First-principles data

formula  symmetry  system  functional  remark  heat of formation [eV atom⁻¹]  experimental value
rhombohedral AlCoF₆  R3̄, rhombohedral  -  PBEsol  -  -2.6  -
rhombohedral LaCu₂Ga  R3̄m, rhombohedral  -  PET-OMat-S (machine-learned potential)  -  -0.3  -
orthorhombic PbSnCdSe₃  Imm2, orthorhombic  -  SevenNet-0 (machine-learned potential)  -  -0.5  -
monoclinic C₈H₄I₂O₂  C2/c, monoclinic  -  rev-vdW-DF2  doubtful: it includes the strain energy of another functional's geometry  -0.1  -
orthorhombic YZn₂In  Cmcm, orthorhombic  -  PET-OMAD-S (machine-learned potential)  -  -0.4  -
monoclinic PbCdSn₂Se₄  P2/m, monoclinic  -  r2SCAN-L  -  -0.5  -
orthorhombic Hf₂Zn₃Al₃  Pmmm, orthorhombic  -  MS0  doubtful: it includes the strain energy of another functional's geometry  -0.4  Hf2Zn3Al3 (alloy, Pm-3m): formation enthalpy = -0.4674 eV/atom (300 K, direct drop calorimetry)
triclinic Mg₂HfTiN₄  P1̄, triclinic  ordered variant in P1̄  HSE06  -  -1.5  -
tetragonal TaRhCoCd  I4̄m2, tetragonal  -  SevenNet-0 (machine-learned potential)  doubtful: it relaxed to a cell whose proportions differ from the given one's by over 8%  -0.2  -
tetragonal LaRu₂SiP  I4mm, tetragonal  -  PET-OMat-S (machine-learned potential)  -  -1.0  -
orthorhombic Sc₂TaFe  Imm2, orthorhombic  -  HSE06  -  0.2  -
In2Al4P3Bi3  P3m1  -  WC  doubtful: it includes the strain energy of another functional's geometry  -0.1  -